First-principles data

compound & space group & case & experimental value & theory & remark & result \\
\hline
Sn4Cu & Ccce & - & - & PET-OMat-S (machine-learned potential) & - & formation enthalpy 0.01 eV atom⁻¹ \\
W2S3Se & P3m1 & Cl substituting for S (site 5 of 6), 16.7% Cl & - & PBE+D3(BJ) & - & calculated E_LUMO − E_HOMO 0.000 eV \\
rhombohedral TiBaO3 & - & - & a = 5.654, c = 6.954 Å (diffraction); TiBaO3 (tetragonal, P4mm): density 6.06 g/cm³ (single crystal, 299 K) & GGA-PBEsol & - & unit-cell parameter a 5.635 Å; lattice parameter c 6.923 Å; density 6.102 g/cm^3; average nearest-neighbour interatomic distance 2.063 Å; Ba–neighbour distance averaged over the 12 closest atoms 2.822 Å \\
BaSr2Sc2S6 & I4mm & - & - & GGA-PBEsol & - & effective mass of electrons 1.00 mₑ \\
LaAlO3 & I4/mcm & neutral O interstitial, 40-atom cell, from the pure elements & - & r²SCAN & - & energy of formation 2.56 eV \\
WGeSi & P4/mmm & - & - & MACE-MPA-0 (machine-learned potential) & - & G_VRH 150.1 GPa; polycrystalline Young's modulus (Hill) 365.2 GPa; c11 392.1 GPa; c12 154.1 GPa; c13 103.3 GPa; c33 427.6 GPa \\
Nb(110) & - & 11.7 Å thick layer & - & AM05 & - & DOS within ~0.2 eV of EF 1.428 states/eV per atom \\
TiAsCl & P3m1 & sheet, 2 layers & - & PBE+D3(BJ) & doubtful & electron affinity 4.47 eV \\
ZnCdCaSb2(11-20) & P3m1 & 4.5 Å thick layer & - & GGA-PBEsol & - & electron affinity 3.37 eV \\
SnGe(100) & Pmm2 & 6.6 Å slab, dangling bonds saturated with H & - & GGA-PBEsol & - & ionisation energy 4.55 eV \\
Hf5CN4 & R-3m & neutral vacant nitrogen site (site 1 of 2), relative to the pure elements, supercell of 30 atoms & - & DFT-LDA & - & energy of formation 3.97 eV \\
CuBS2(110) & I-42d & 3.6 Å thick layer & - & DFT-LDA & - & electron affinity 3.86 eV \\
Al2Ga3As4Sb & Cm & cadmium incorporated on the gallium sublattice (site 1 of 3), sublattice concentration 1/9 & - & GGA-PBE & - & unit-cell parameter a 7.158 Å; b-axis length 4.137 Å; lattice parameter c 17.11 Å; average bond length at the dopant site (4 nearest neighbors) 2.627 Å; change in average atomic volume 0.627 % \\
Al5Mo(10-10) & P6322 & 12.7 Å thick layer & - & r²SCAN & - & electron work function 4.09 eV \\
CsSeO4(001) & I41/amd & 3.6 Å thick layer & - & GGA-PBEsol & - & average nearest-neighbour interatomic distance 1.944 Å; slab thickness between the outermost nuclei 1.890 Å; minimum atomic pair distance r_min 1.661 Å \\
AlGa4P5(100) & Imm2 & 7.8 Å thick layer & - & r²SCAN & - & electron affinity 4.11 eV \\